At the DFT-HSE06 level, In12C2P3N in P1 (+1.2% biaxial strain in the (001) plane) shows a computed band gap of 0.00 eV.
According to DFT (LDA), Al7As4Sb3 in R3 (ε_[0001] = +1.6%, uniaxial) has a computed band gap of 1.29 eV. In experiments on Al7As4Sb3 (alloy, F-43m), the band gap is 1.64 eV (film, photocurrent spectrum).
According to DFT-HSE06, Ti2NbCr3N6 in P3m1 (remark: doubtful) has a computed band gap of 0.00 eV.
According to evGW0@PBEsol, ZnSi2O5 in C2/c has a computed band gap of 6.25 eV.
According to vdW-DF3-opt2, Nb3VC2N2 in P3m1 has a computed band gap of 0.00 eV.
According to SOGGA, La2ScFeO6 in P-6m2 has a computed band gap of 0.00 eV.
According to DFT-HSE06, SnZn2Ag4SiO8 in P1 ((100) plane strained biaxially by -0.8%) has a computed band gap of 1.69 eV.
According to DFT-HSE06, ZnZr2O in Cmcm has a computed band gap of 0.00 eV.
According to vdW-DF-cx, anatase titanium dioxide in I4_1/amd (+0.75% shear deformation between [001] and [110]) has a computed band gap of 2.04 eV. Measurements on unstrained TiO2 (anatase, I41/amd) find a band gap of 3.2 eV.
According to HSEsol, B7As3Sb4 in R3 (-3.6% (0001) biaxial strain, out-of-plane dimension fixed) has a computed band gap of 1.18 eV.
At the DFT-HSE06 level, SnLi4SiS6 in P1 (ε_[100] = +4.5%, uniaxial) shows a computed band gap of 3.47 eV.
According to LDA+U, Mg2Mn2S3Te in Cm (spins up-up-down) has a computed band gap of 0.91 eV.